Computed values

1. GaHg₂AgTe₄ (I4̄): r2SCANh calculated band-gap energy 0.52 eV
2. Al₇Pt₅ (Amm2), same cell size and shape as Ag₅Al₇: DFT-r2SCAN density of states within about 0.4 eV of the Fermi energy 0.375 states/eV per atom
3. C10H10Br2O2 (Cc), at 2 GPa: HSE06+D3 V/N 9.9 Å³ per atom; vs expt.: C10H10Br2O2 (Cc) at ambient pressure: volume 11.84 Å³/atom (295 K, diffraction)
4. In₃Sc₄N₇ (I4/mmm), (001) plane strained biaxially by +1%: TASK calculated band-gap energy 1.34 eV
5. ScK₂H₅ (P4/mmm): MS2 formation energy from the elements -0.36 eV atom⁻¹
6. LiAg2TaSe4 (I-4), -4.5% uniaxial strain along [100]: DFT-HSE06 calculated band-gap energy 1.98 eV
7. TaBi₂NaO₆ (R3), R3 configuration, 100% heteroatomic pairs: DFT-r2SCAN calculated band-gap energy 3.57 eV
8. rock-salt SnTe (Fm-3m), -2.4% uniaxial strain along [001]: OFR2 V/N 30.5 Å³ per atom; vs expt.: unstrained SnTe (Fm-3m): volume 31.55 Å³/atom (diffraction)
9. NbCrN₂ (Cm): PBEsol+DMFT maximum long-time d-shell magnetic moment in the paramagnetic phase 2.593 μ_B, instantaneous d-shell moment (maximum over sites) 2.872 μ_B
10. Cs2Ag3I2Br3 (C2/m): DFT-PBEsol (remark: doubtful: it relaxed to a cell whose proportions differ from the given one's by over 8%) formation energy from the elements -0.97 eV atom⁻¹
11. AgLaOSe (P4/nmm): QSGW calculated minimum direct band gap 2.735 eV
12. ScZr₃S₄ (Pm3̄m): SevenNet-l3i5 (machine-learned potential) formation energy from the elements -1.49 eV atom⁻¹